1. Ba2V3O9 in P2_1, (001)-plane biaxial strain: -1%: BEEF-vdW largest local spin magnetic moment μ_spin 0.936 μB
2. FeCu2Ga4 in I4/mmm: r2SCAN meta-GGA (remark: doubtful: a missing or small moment may come from starting with too little spin, or none) V/N 13.9 Å^3/atom
3. Sc2HfPt3 in Immm: HSE06 hybrid DFT V/N 18.6 Å^3/atom
4. Ni3Sn in I4/mmm: HSE06 hybrid DFT theoretical band gap 0.00 eV; vs observed: Ni3Sn (P63/mmc): band gap 0 eV (metallic, no gap)
5. TiS3 in Cmcm, +1.5% biaxial strain in the (010) plane, other dimensions held: HSEsol theoretical band gap 1.00 eV; vs observed: unstrained TiS3 (P21/m): band gap 0.9 eV (77 K, photocurrent spectroscopy)
6. Ta2VMo3 in P4/mmm: r2SCAN meta-GGA mean density of states in a window of roughly ±0.2 eV centred on EF 0.707 states/eV per atom, directionally averaged bare plasma frequency 7.635 eV, ab-plane unscreened plasma frequency 7.837 eV, c-axis unscreened plasma energy 7.214 eV, direction-averaged ρλ 6.892 10⁻¹⁶ Ω m², resistivity–mean free path product in the basal plane 6.582 10⁻¹⁶ Ω m²
7. MgCd2HgO4 in Cmmm: TASK (remark: doubtful) hole eff. mass (directional harmonic avg.) 0.806 m₀
8. FrRb2Ag3Sb2 in R-3m: MS0 hole eff. mass (directional harmonic avg.) 0.630 m₀
9. ZnBiI in Cmcm, uniaxial strain ε = +0.8% along [001]: rVV10 V/N 37.0 Å^3/atom
10. W3Mo5 in P4/mmm, on the lattice of W3Cr5: HSE06 hybrid DFT (remark: without LO-TO splitting) highest optical phonon frequency at Γ 339 cm⁻¹
11. LiHfIrGe in F-43m: DFT (PBEsol) me* 0.38 m₀
12. NbCuRhAl in P4mm: DFT (PBEsol) resistivity ρ at 300 K 26.6 μΩ·cm
13. NbRu3 in R-3m: r2SCAN meta-GGA theoretical band gap 0.00 eV; vs observed: NbRu3 (phase not stated): band gap 0 eV (a metal, no gap)
14. ordered Ta0.5Nb0.5Bi in Pmm2: r2SCAN meta-GGA mass per unit volume 12.53 g/cc, average nearest-neighbour interatomic distance 2.869 Å, unit-cell parameter a 3.818 Å, cell parameter along the b axis 3.818 Å, c 12.58 Å, ⟨d⟩ from the Bi site to its 6 NNs 2.876 Å
15. FrCdCl3 in Pm-3m: HSE06 hybrid DFT theoretical band gap 3.06 eV
16. MnFe2 in Cmcm: mBEEF (remark: doubtful: it includes the strain energy of another functional's geometry) formation energy per atom 0.48 eV/atom
17. Hf2TiN3 in Immm: PET-OMAD-S (machine-learned potential) V/N 10.7 Å^3/atom
18. B3N2P in I-4m2, (110)-plane biaxial strain: -0.75%: DFT (PBEsol) theoretical band gap 1.04 eV
19. PdNiGe in P4/nmm, -1% uniaxial strain along [001]: SevenNet-l3i5 (machine-learned potential) strain energy per atom 0.617 meV/atom, stress along the uniaxial loading direction (positive for tension) -1.443 GPa
20. SnGeSi in P-3m1, (0001)-plane biaxial strain: +1.5%: HLE17 mean density of states in a window of roughly ±0.2 eV centred on EF 0.033 states/eV per atom
21. ordered TiPtS3Te0.5Se0.5 in Cm: r²SCAN+D3(BJ) (remark: without LO-TO splitting) highest optical phonon frequency at Γ 433 cm⁻¹
22. BeZn4SeTe4 in R3m: PET-OMAD-S+D3(BJ) (machine-learned potential) lowest zone-centre optic mode frequency (negative when imaginary) 30.27 cm⁻¹, κl,avg (300 K) 11.52 W/(m K), phonon thermal conductivity perpendicular to the c-axis at room temperature 12.76 W/(m K), κL along the c axis at room temperature 9.045 W/(m K), average lattice thermal conductivity of the isotopically pure crystal at room temperature 12.04 W/(m K)
23. TiNbB2 in Pm: DFT (PBEsol) V/N 10.8 Å^3/atom
24. Ba2As2O7 in Imma: r2SCAN meta-GGA formation energy per atom -1.91 eV/atom